Calculated properties

Q: What does DFT-r2SCAN give for L12 MgAg3 [Pm-3m]?
A: The formation energy from the elements is -0.13 eV atom⁻¹.

Task: estimate the DFT-r2SCAN result for AlBPN [R3m, #160].
Answer: formation energy from the elements -0.87 eV atom⁻¹

Q: What does DFT-r2SCAN give for ThNiSn [P63mc]?
A: The Debye average elastic wave velocity (v$_{m}$) is 2.56 km/s, the maximum sound velocity over all directions is 4.38 km/s, the slowest speed of sound in any crystal direction is 1.97 km/s, the polycrystalline acoustic impedance is 40.7 MRayl and the minimum lattice thermal conductivity at room temperature (Cahill model) is 0.57 W/mK.

Q: What does DFT-HSE06 give for SrPb$_{4}$Se$_{5}$ [P4/mmm, #123]?
A: The calculated direct gap E$_{g}$^dir is 0.96 eV.

Q: What does r²SCAN+DMFT at 600 K with no U on the anions, paramagnetic, from the conductivity under 0.5 eV give for CrTiO$_{3}$ [C2, #5] (double counting: following, bands: r2scan, kelvin: 600, wavelength: 633) (remark: as a metal, which may be false)?
A: The effective plasma frequency ω$_{p}$ from the DMFT optical spectral weight below 0.5 eV is 2.06 eV.

Task: estimate the DFT-r2SCAN result for CaYC$_{4}$ [I4$_{1}$/amd, #141].
Answer: ρ 3.36 g/cm3, energy above the convex hull of competing phases 70 meV per atom, cohesive energy (E$_{coh}$) 6.36 eV atom⁻¹ and N(E$_{F}$) 0.12 per eV per atom

Task: estimate the derived from AMSET without the carriers' screening of phonons (r²SCAN's bands fitted to HSE06's, with spin-orbit coupling), and from the phonons' Boltzmann equation (r²SCAN) result for Y$_{3}$AlPo$_{6}$ [Cmc2$_{1}$, #36] (temperature: 300).
Answer: p-type zT_max at 900 K with κ$_{lat}$ extrapolated from 300 K 1.38

Q: What does AMSET without the carriers' screening of phonons (r²SCAN's bands fitted to HSE06's, with spin-orbit coupling) give for ordered Sn$_{0.2}$Ge$_{0.8}$Te [R3m, #160] (temperature: 600, bands: hse06, carriers: holes, doping: 19)?
A: The fraction of hole scattering due to polar phonons in the pure crystal at 600 K is 68 %, the 1/τ$_{POP}$ (holes, pure crystal, 600 K) is 55.5 per ps and the p-type Seebeck coefficient S (10¹⁹ cm⁻³, 600 K, AMSET) is 322 uV/K.

Q: What does r²SCAN+rVV10 give for LiZr$_{4}$S$_{7}$ [R3m, #160]?
A: The shear modulus is 29 GPa and the modulus of elasticity is 73 GPa.

Q: What does a photodiode's simulation (drift-diffusion, with HSE06's gap and AMSET on r²SCAN's bands) give for caesium germanium chloride (CsGeCl$_{3}$) [I-43m, #217] (wavelength: 430, thickness: 500, diameter: 20, bias: 1.2, gap: HSE06, bands: semilocal)?
A: The photodiode 3 dB bandwidth is 21.22 GHz, the quantum efficiency at a wavelength of 430 nm is 98 %, the bandwidth × quantum efficiency is 20.89 GHz and the saturation current density J$_{sat}$ is 4084.5 A/cm².

Task: estimate the DFT-r2SCAN result for barium hexafluorohafnate (BaHfF$_{6}$) [R-3, #148].
Answer: shear modulus 26 GPa and modulus of elasticity 64 GPa

Task: estimate the DFT-r2SCAN result for V5Mn7Fe4 [P-43m].
Answer: maximum local magnetic moment 3.56 μ_B, magnetic polarization J 1.20 T and absolute spin polarisation at the Fermi level 34 %

Q: What does DFT-r2SCAN give for Ge$_{2}$Si [P4$_{2}$/ncm, #138]?
A: The shear modulus is 51 GPa and the modulus of elasticity is 125 GPa.

Task: estimate the HSE06+D3 result for CeOCl$_{2}$ [P6$_{3}$/mmc, #194].
Answer: net magnetization 0.00 μ_B/atom

Task: estimate the r²SCAN+U result for K$_{2}$TiW$_{3}$O$_{12}$ [Pn-3m, #224].
Answer: average volume per atom 12.8 Å^3/atom

Q: What does DFT-PBEsol give for WCoPt [Imm2, #44]?
A: The ρ is 17.98 g/cm3, the energy above the convex hull of competing phases is 68 meV per atom and the N(E$_{F}$) is 0.74 per eV per atom.

In the lab, MgMoO4 (C2/m) shows a band gap of 4.97 eV (single crystal, optical absorption edge).
Q: What does DFT-r2SCAN give for beta-magnesium molybdate [C2/m, #12]?
A: The calculated direct gap E$_{g}$^dir is 4.14 eV.

Q: What does DFT-r2SCAN give for L10 FeNi [P4/mmm]?
A: The formation energy from the elements is -0.10 eV atom⁻¹.

Task: estimate the DFT-r2SCAN result for Tl$_{5}$VO$_{5}$ [I-4, #82].
Answer: ε$_{∞}$ (r2SCAN) 6.02

Task: estimate the DFT-r2SCAN result for a (331) slab of CaCu$_{6}$O$_{8}$ [Fm-3m, #225].
Answer: specific surface energy 0.79 J m-2

Q: What does DFT-r2SCAN give for MnAu [P4/mmm, #123]?
A: The ρ is 12.69 g/cm3, the energy above the convex hull of competing phases is -12 meV per atom, the cohesive energy (E$_{coh}$) is 3.66 eV atom⁻¹ and the N(E$_{F}$) is 0.34 per eV per atom.

Experimentally, TiO2 (tetragonal) has a bulk modulus of 206 GPa (293 K, polycrystal average from single-crystal data).
Q: What does DFT-r2SCAN give for TiO2 [C2/m]?
A: The K$_{0}$ is 98 GPa.

Task: estimate the DFT-r2SCAN result for Cu$_{2}$InSeS$_{2}$ [Cc, #9].
Answer: average volume per atom 20.8 Å^3/atom

Q: What does DFT-r2SCAN give for Zn$_2$CsSb$_2$ [I4/mmm]?
A: The ρ is 5.52 g/cm3, the energy above the convex hull of competing phases is -13 meV per atom, the cohesive energy (E$_{coh}$) is 2.10 eV atom⁻¹ and the N(E$_{F}$) is 0.22 per eV per atom.